Computed values

According to GGA-PBE, GeSSe [Cc] (remark: without LO-TO splitting) has a top optical phonon of 368 cm⁻¹.
According to GGA-PBEsol, Na2MgSn [P6_3/mmc] (remark: without LO-TO splitting) has a top optical phonon of 212 cm⁻¹.
At the GFN1-xTB (tight binding) level, InGa6ScN8 [P-42m] (remark: without LO-TO splitting) shows a top optical phonon of 536 cm⁻¹.
According to EAM (force field), Co3Pd5Ni2 [P3m1] (remark: without LO-TO splitting) has a top optical phonon of 281 cm⁻¹.
At the bond-order (force field) level, zinc telluride [P6_422] (biaxial ε∥ = +0.75%, (0001) plane) (remark: doubtful: it relaxed to a cell whose proportions differ from the given one's by over 8%; without LO-TO splitting) shows a top optical phonon of 251 cm⁻¹. Experimentally, unstrained ZnTe (zinc blende, F-43m) has a highest zone-centre phonon of 177 cm⁻¹ (single crystal, 300 K, off-resonance Raman).
According to PET-OMat-S (machine-learned potential), IrPdGe2 [P2_1] (remark: without LO-TO splitting) has a top optical phonon of 205 cm⁻¹.
At the r2SCAN meta-GGA level, L12 Pd3Au [Pm-3m] (+1% biaxial strain in the (110) plane) (remark: without LO-TO splitting) shows a top optical phonon of 196 cm⁻¹.
At the PBEsol+D3 level, wurtzite GaAs [P63mc] (+3% biaxial strain in the (0001) plane) (remark: without LO-TO splitting) shows a top optical phonon of 263 cm⁻¹. Experimentally, GaAs (P63mc) has a highest zone-centre phonon of 267 cm⁻¹ (nanostructure, Raman scattering at room temperature).
At the GGA-PBEsol level, ZrCrN2 [P4/mmm] (remark: without LO-TO splitting) shows a top optical phonon of 570 cm⁻¹.
According to PET-OMat-S (machine-learned potential), HfTaVN3 [P3m1] (remark: without LO-TO splitting) has a top optical phonon of 529 cm⁻¹.
At the GGA-PBEsol level, perovskite potassium nickel trifluoride (remark: doubtful; without LO-TO splitting) shows a top optical phonon of 463 cm⁻¹. In the lab, KNiF3 (Pm-3m) shows a highest zone-centre phonon of 447.5 cm⁻¹ (infrared reflectivity fit).
According to MACE-MPA-0 (machine-learned potential), TiV2NbSi8 [Pmm2] (remark: without LO-TO splitting) has a top optical phonon of 421 cm⁻¹.
According to PET-OMAD-S (machine-learned potential), BeCd2S2Se [P3m1] (remark: without LO-TO splitting) has a top optical phonon of 589 cm⁻¹.
At the PET-MAD-S 1.6 (machine-learned potential) level, Ba3ZnP2S [P4/mmm] (remark: without LO-TO splitting) shows a top optical phonon of 410 cm⁻¹.
According to SevenNet-0 (machine-learned potential), Pd5AuSn2 [Amm2] (remark: without LO-TO splitting) has a top optical phonon of 159 cm⁻¹.
At the PET-OMat-S (machine-learned potential) level, Ta2NbC3 [P-3m1] (remark: without LO-TO splitting) shows a top optical phonon of 622 cm⁻¹.
According to r2SCAN meta-GGA, half-Heusler MnPtSn (remark: without LO-TO splitting) has a top optical phonon of 177 cm⁻¹.
According to GGA-PBE, HgAgO [F-43m] (remark: without LO-TO splitting) has a top optical phonon of 122 cm⁻¹.
According to GFN1-xTB (tight binding), Sn7C [P-43m] (biaxial ε∥ = -3%, (001) plane) (remark: without LO-TO splitting) has a top optical phonon of 512 cm⁻¹.
At the PET-OMat-S (machine-learned potential) level, Ti3CoSi3Ge [Pm] (remark: without LO-TO splitting) shows a top optical phonon of 447 cm⁻¹.
At the MACE-MPA-0 (machine-learned potential) level, KScZr2O6 [P4/mmm] (remark: without LO-TO splitting) shows a top optical phonon of 827 cm⁻¹.
According to PET-OMAD-S (machine-learned potential), Ti2ZrTa2Si5 [R3m] (remark: without LO-TO splitting) has a top optical phonon of 401 cm⁻¹.
According to GGA-PBEsol, an isolated sheet of MoSTe (biaxial in-plane strain ε = +2%) (remark: without LO-TO splitting) has a top optical phonon of 407 cm⁻¹.
According to PET-OMAD-S (machine-learned potential), rock-salt titanium nitride [Fm-3m] (+1.5% (001) biaxial strain, out-of-plane dimension fixed) (remark: without LO-TO splitting) has a top optical phonon of 532 cm⁻¹.
According to PET-OMAD-S (machine-learned potential), PtAu [P4/mmm] (-0.5% biaxial strain in the (110) plane) (remark: without LO-TO splitting) has a top optical phonon of 178 cm⁻¹.
According to MACE-MPA-0+D3(BJ) (machine-learned potential), Na3Cl2I [P-6m2] (remark: without LO-TO splitting) has a top optical phonon of 243 cm⁻¹.
According to PBEsol+U, MgSc [Pm-3m] (on the lattice of MgEr) (remark: without LO-TO splitting) has a top optical phonon of 219 cm⁻¹.
At the GGA-PBE level, B11 TiCu (6 GPa) (remark: without LO-TO splitting) shows a top optical phonon of 317 cm⁻¹.
According to GGA-PBEsol, LiH [Fm-3m] (+2% biaxial strain in the (001) plane) (remark: without LO-TO splitting) has a top optical phonon of 672 cm⁻¹. When unstrained LiH (Fm-3m) is measured, the highest zone-centre phonon is 592.4 cm⁻¹.
At the GGA-PBEsol level, manganese diboride [P6/mmm] (remark: not the ground state; without LO-TO splitting) shows a top optical phonon of 880 cm⁻¹.
At the GGA-PBE level, ZnTiIr2 [Fm-3m] (biaxial ε∥ = -1.6%, (111) plane) (remark: without LO-TO splitting) shows a top optical phonon of 254 cm⁻¹.
At the PET-OMat-S (machine-learned potential) level, Sc3V3Bi2 [Amm2] (remark: without LO-TO splitting) shows a top optical phonon of 255 cm⁻¹.